## C15 W2Zr, biaxially strained by +0.75% in the (001) plane
EAM (force field) results
volume: 18.7 Å³/atom
lab value: unstrained W2Zr (Fd-3m): volume = 18.40 Å³/atom (diffraction)

## S3W (space group #191)
PET-OMAD-S (machine-learned potential) results
elastic constant C44: 16.74 GPa